At the r2SCAN meta-GGA level, Ge2Zn2STe3 [P4/mmm] shows a volumetric mass density of 6.105 g/cm^3, a mean distance to the closest neighbouring atom of 2.661 Å, a cell length a of 4.084 Å, a lattice parameter c of 11.27 Å and a mean distance d_avg of the 6 nearest atoms from the Zn site of 2.864 Å.

According to PET-OMat-S (machine-learned potential), Ti4PbC2Se [P-6m2] has an isotropic shear modulus μ (Hill approximation) of 92.12 GPa, a VRH-averaged elastic modulus E of 224.6 GPa, a second-order elastic constant C11 of 261.7 GPa, a second-order elastic constant C12 of 78.43 GPa, a second-order elastic constant C13 of 64.75 GPa and a second-order elastic constant C33 of 260.7 GPa.

According to B1WC, InGaAl8As4Sb6 [Pm] has a computed smallest direct gap of 0.756 eV and a median ħω of optical transitions of 4.525 eV.

According to r2SCAN meta-GGA, In2Al2P3Sb [Cm] has a volume of 24.9 Å^3/atom.

According to HSE06 hybrid DFT, CuInSTe [R3m] has a density of states within about 0.2 eV of the Fermi energy of 0.155 states/eV per atom, an isotropic shear modulus μ (Hill approximation) of 17.80 GPa, a VRH-averaged elastic modulus E of 48.27 GPa, a second-order elastic constant C11 of 83.11 GPa, a second-order elastic constant C12 of 50.33 GPa and a second-order elastic constant C13 of 34.54 GPa.

According to r²SCAN+D3(BJ), GaCl3 [P-1] has a volume of 28.5 Å^3/atom. Experiment gives GaCl3 (C2/m) a volume of 29.31 Å³/atom (diffraction).

According to PET-OMat-S (machine-learned potential), V6Ru7 [R-3m] has a volume of 13.6 Å^3/atom.

According to PBEsol+DMFT, FeSi-type RuSi (+0.8% [110] uniaxial strain) has a maximum PM-phase persistent d-shell moment of 0.055 Bohr magnetons and a max. d-shell μ_inst of 1.420 Bohr magnetons.

According to r2SCAN meta-GGA, Ga4TiO8 [C2/m] (under 4 GPa) has a cell length a of 12.10 Å, a unit cell dimension b of 3.020 Å, a lattice parameter c of 9.474 Å, a volumetric mass density of 5.291 g/cm^3, a mean distance to the closest neighbouring atom of 1.866 Å and a minimum first-shell distance around O of 1.820 Å.

At the DFT (PBEsol) level, HfTiZr4Si4 [P4/m] shows a density of states within about 0.2 eV of the Fermi energy of 0.883 states/eV per atom.

According to MACE-MPA-0 (machine-learned potential), MgB2GeO6 [R-3] has a volume of 9.0 Å^3/atom.

At the EAM (force field) level, MoPd4Ag [Pmmm] (+1.2% biaxial strain in the (010) plane) shows a strain energy of 1.225 meV/atom and a mean in-plane stress (negative in compression) of 1.037 GPa.

According to r2SCAN meta-GGA, Ta2CoAl3 [R-3m] has an E_f of -0.43 eV/atom.

According to vdW-DF3-opt1, In2Al5As6Sb [R3m] (+1.5% [1-100] uniaxial strain) has a strain energy of 1.311 meV/atom and a uniaxial stress σ (positive in tension) of 1.216 GPa.

According to r2SCAN meta-GGA, Au2In2Sb [P-3m1] ((0001) plane strained biaxially by -2%) has a volume of 23.9 Å^3/atom.

At the rVV10 level, C6H4F8N2O6 [P-1] ((100) plane strained biaxially by -0.8%) shows a volume of 10.3 Å^3/atom. Experiment gives unstrained C6H4F8N2O6 (P-1) a volume of 11.69 Å³/atom (293 K, diffraction).